WMoS6 [P21] by PBEsol => cell volume per atom 24.5 Å³ per atom
Co3 Ge2 Nb3 Si1 [P-62m], -2% biaxial strain in the (10-10) plane by LDA => total magnetic moment per atom 0.00 μB/atom
Hg1 S2 Se2 Si1 Zn1 [P-4], +3% biaxial strain in the (110) plane, other dimensions held by PBE+D3(BJ) => electron band mass 0.19 m₀
Mn1 Mo1 [Cmmm], -1% uniaxial strain along [100] by LDA => total magnetic moment per atom 0.62 μB/atom
In1 La1 Sb1 [I41md], at 1.5 GPa by PBE => lattice constant a 4.310 Å, c-axis lattice parameter 19.78 Å, ρ 6.788 g cm⁻³, avg. NN distance rNN 3.032 Å, shortest In–neighbor distance in the first coordination shell 2.894 Å, longest center-to-vertex distance in the In coordination polyhedron 3.013 Å
Mo4AlC3 [P63/mmc], -1.5% uniaxial strain along [11-20] by PBEsol => DOS near EF (about ±0.4 eV) 0.688 states/eV per atom, E_strained − E_unstrained 2.593 meV atom⁻¹, uniaxial normal stress (compression negative) -4.268 GPa
Hg1 S1 Te1 Zn1 [P3m1], +1.5% biaxial strain in the (0001) plane by PBEsol => cell volume per atom 27.2 Å³ per atom
magnesium orthosilicate (Mg2SiO4) [P-3m1], -3% biaxial strain in the (10-10) plane by PBEsol => cell volume per atom 10.2 Å³ per atom [experiment: unstrained Mg2SiO4 (Pnma): volume 10.37 Å³/atom (295 K, diffraction)]